First-principles data

When monoclinic Sr8Mn3N8 (space group C2/m, No. 12) is calculated with r²SCAN, the magnetisation μ_0M is 0.032 T and the DOS spin polarization at E_F is -91 %.
We ran r²SCAN+U on trigonal CaMnRuO6 (space group P312, No. 149) and found that its magnetisation μ_0M is 0.11 T and its DOS spin polarization at E_F is -100 %.
We ran r²SCAN on tetragonal Rh2CoSb (space group I4/mmm, No. 139) and found that its magnetisation μ_0M is 0.44 T and its DOS spin polarization at E_F is 5 %. In experiments on it, the saturation moment per atom is 0.65 μB (tetragonal D0_22 Heusler, single crystal, 2 K, magnetometry).
When SrCuBe2F8 (space group C2/m) is calculated with r²SCAN, the magnetisation μ_0M is 0.078 T.
We ran r²SCAN on Cr2Pt9Ge (space group P4/mmm) and found that its magnetisation μ_0M is 0.41 T and its DOS spin polarization at E_F is 39 %.
We ran r²SCAN+rVV10 on monoclinic ReCl5 (space group P21/c, No. 14) and found that its magnetisation μ_0M is 0.16 T and its DOS spin polarization at E_F is 100 %.
When monoclinic Gd2Re2Si2B (space group C2/m, No. 12) is calculated with r²SCAN, the magnetisation μ_0M is 1.34 T and the DOS spin polarization at E_F is 9 %.
We ran r²SCAN+U on trigonal TlSrPuBr6 (space group P-31c, No. 163) and found that its magnetisation μ_0M is 0.16 T.
We ran r²SCAN+U on Ba2NiRuO6 (space group R-3m) and found that its magnetisation μ_0M is 0.35 T and its DOS spin polarization at E_F is 100 %.
When cubic RbLi4Cu3F12 (space group Im-3, No. 204) is calculated with r²SCAN, the magnetisation μ_0M is 0.11 T and the DOS spin polarization at E_F is 100 %.
We ran r²SCAN+rVV10 on Na2TaCl6 (space group P21/c) and found that its magnetisation μ_0M is 0.055 T.
We ran r²SCAN on orthorhombic FeCoGaAl (space group Pmmm, No. 47) and found that its magnetisation μ_0M is 0.19 T and its DOS spin polarization at E_F is -49 %.